DFT results

formula; symmetry; functional; volume per atom [Å³/atom]; experiment
KEu₂Si₄O₁₀F; P2₁/c; r²SCAN; 14.4; volume = 14.60 Å³/atom (diffraction)